Calculated properties

Crystal  Symmetry  System  Method  Remark  Calculated minimum direct band gap [eV]  experimental value
rhombohedral GeSe  -  2D sheet, number of layers: 1  DFT-LDA  -  2.476  GeSe (Pnma): smallest direct gap 1.52 eV (nanostructure, 4 layers, diffuse reflectance)
HfO₄Zr  P2₁/m, no. 11  (010) facet, 7.1 Å thin film  GGA-PBEsol  -  3.548  -
GaP  -  (110) film, about 10 Å thick  GGA-PBEsol  -  1.614  -
Al3As2Sb  P3m1  (11-20) surface, 4.1 Å film  HSE06@PBE  -  2.541  -
rhombohedral Bi2Se3  R-3m  sheet, 1 layer  PBEsol+D3(BJ)  -  1.383  Bi2Se3 (tetradymite-type, 6 quintuple layers, R-3m): optical gap 0.5 eV (few layers, film, 6 layers, optical absorption)
hexagonal InN  -  -  HSE  -  0.563  band gap 0.7 eV (300 K, direct)
MoS₈W₃  Cm, no. 8  -  PBE0@PBE  -  2.786  Mo0.25W0.75S2 (alloy, P63/mmc): band gap 2.27 eV (1 layer, 300 K, scanning tunnelling spectroscopy)
HfNa₂O₄Zn  C2/m, no. 12  (010) facet, 7.8 Å thin film  HSE06@PBE  -  3.388  -
Ba₂NbO₆Y  Fm3̄m, no. 225  (110) facet, 9.0 Å thin film  GGA-PBEsol  -  2.214  bulk Ba2NbO6Y (Fm-3m): band gap 3.8 eV (powder, diffuse reflectance)
LuF3  P-3m1  (10-10) surface, 6.7 Å film  HSE06@PBE  -  9.678  -
BP  -  (110)-oriented slab, about 11 Å thick, with arsenic in place of the outermost phosphorus  PBE0@PBE  -  2.916  -
GeSSnTe  Cm, no. 8  (010) facet, 4.2 Å thin film  HSE06@PBE  -  1.925  -
NiAs-type MgTe  -  (101̄0) facet, 18.3 Å thin film  GGA-PBE  -  1.384  bulk MgTe (F-43m): band gap 3.67 eV (2 K)
Hf2ZrS6  C2/m  sheet, 2 layers  PBE+D3(BJ)  -  1.181  -
As₂GaIn₂P  Cm, no. 8  -  PBE0@PBE  -  1.466  -
zinc-blende GaSb  F-43m  -  DFT-LDA  doubtful: the gap is so narrow that the bands may be crossed or inverted  0.069  band gap 0.67 eV
NaO₄Re  I4₁/a, no. 88  (001) facet, 5.8 Å thin film  GGA-PBEsol  -  3.651  -
t-O₂Zr  -  (100) facet, 3.6 Å thin film  GGA-PBE  -  3.691  O2Zr (tetragonal, P42/nmc): smallest direct gap 5.87 eV (film, nanostructure, 5 nm layers in Al2O3 nanolaminate, Al2O3 absorption subtracted, optical transmission and reflection)
SSeZr  P3m1, no. 156  -  r2SCAN+D3(BJ)  -  1.566  -
HK  Fm3̄m, no. 225  (110) facet, 4.0 Å thin film  vdW-DF-C09  doubtful  3.373  -
AlGaN2  P-4m2  (100) surface, 11.0 Å film  PBE+D3(BJ)  -  2.291  -
PbCdTe2  R3m  sheet, 1 layer  PBE0@PBE  -  2.345  -
AlN₂Sc  P6̄m2, no. 187  (112̄0) facet, 5.2 Å thin film  HSE  -  2.005  -
Cd₂MgSeTe₂  P3m1, no. 156  (112̄0) facet, 4.5 Å thin film  HSE06@PBE  -  2.970  -